Simulation summary

Task: estimate the PET-OMAD-S (machine-learned potential) result for rock-salt GaN in Fm-3m.
Answer: volume 9.4 Å³/atom
Experimentally, GaN (P63mc) has a volume of 11.52 Å³/atom (diffraction).

Task: estimate the GGA-PBE result for CoCuIn2 in P4/mmm, no. 123 (remark: not the ground state).
Answer: net moment 0.16 μB/atom

Q: What does GGA-PBE give for a 2D slab of tantalum diselenide (TaSe2)?
A: The density of states within about 0.2 eV of the Fermi level is 0.810 states/eV per atom and the mean in-plane Young's modulus of the sheet is 87.25 N/m.

Task: estimate the r²SCAN result for TiZr3O8 in C222, no. 21.
Answer: energy of formation -3.59 eV/atom

Task: estimate the PET-OMAD-S (machine-learned potential) result for Al4NAs2Sb in Pmm2.
Answer: lowest optical phonon at the zone centre (negative if imaginary) 53.60 cm⁻¹

Q: What does MACE-MPA-0 (machine-learned potential) give for Ta2TiAl9 in Fmmm, no. 69?
A: The shear modulus (Hill average) is 106.3 GPa, the Young's modulus (Hill average) is 258.5 GPa, the Poisson's ratio (Hill average) is 0.216, the longitudinal speed of sound in a polycrystal is 7.065 km/s, the transverse speed of sound in a polycrystal is 4.252 km/s and the elastic Debye temperature is 563.2 K.

Q: What does SevenNet-l3i5 (machine-learned potential) give for Pb5GeSi2 in Cm, no. 8?
A: The volume is 35.0 Å³/atom.

Q: What does LDA give for Al2NP in P3m1, no. 156?
A: The density of states within about 0.4 eV of the Fermi level is 0.163 states/eV per atom.